compound, symmetry, system, functional, ΔH_f [eV per atom], experiment
Be2PoTe, I-42d, -, r²SCAN+rVV10, -0.29, -
Bi₄Te, Cm, -, r²SCAN+rVV10, -0.06, -
strontium nickelate (SrNiO₃), R32, -, r²SCAN+U+rVV10, -1.82, -
Bi₃Rh₃O₁₁, P1̄, -, DFT-r2SCAN, -0.95, -
barium germanate (BaGeO₃), P1̄, -, DFT-r2SCAN, -2.49, -
Mg₄RhPt, I422, -, DFT-r2SCAN, -0.58, -
BaLa₄Si₃O₁₃, P3̄, -, DFT-r2SCAN, -3.54, -
Zr6NbN8, Amm2, no spin, DFT-r2SCAN, -1.78, -
Ba₂WO₄(O₂), P2₁/c, -, r²SCAN+rVV10, -2.54, -
ScAsS, P3m1, -, DFT-PBEsol, -1.34, -
Mn₂BiTe, I4/mmm, -, DFT-r2SCAN, -0.16, -
PtTiO4, Cmmm, -, r²SCANh, -1.98, -
PbBiZrNbO₇, P4₁, -, r²SCANh, -2.48, -
Sc₃Zr₃TaN₈, P2/m, -, DFT-r2SCAN, -1.88, -
ScTi4N5, Immm, -, DFT-r2SCAN, -1.98, -
molybdenum ditelluride (MoTe₂), P3̄m1, -, vdW-DF-cx, -0.21, "MoTe2 (P21/m): formation enthalpy = -84 kJ/mol (powder, 298.15 K, quoted from O'Hare and Hope)"
CsBa₂GaTe₄, Pnma, -, r²SCAN+rVV10, -1.43, -
C15 YCo₂, -, -, DFT-r2SCAN, -0.08, -
Sn₂GeO₆, P4₂/mnm, -, DFT-r2SCAN, -1.82, -
Ca₂Pd₆C, Fm3̄m, -, DFT-r2SCAN, -0.48, -
Zr₂Ru₃Sb₂, R3m, -, DFT-r2SCAN, -0.70, -
Ca₄Pb₂Bi, I4̄2d, -, DFT-PBEsol, -0.59, -
wurtzite magnesium telluride, P6₃mc, -, HSE06+D3, -0.97, "formation enthalpy = -209.3 kJ/mol (wurtzite, 298 K)"
mercuric iodate (Hg(IO₃)₂), P2₁/c, -, r²SCAN+rVV10, -0.38, -